- spinel Fe2GeO4: r2SCAN+D4 average volume per atom 10 Å3/atom [experiment: volume 10.63 Å³/atom (diffraction)]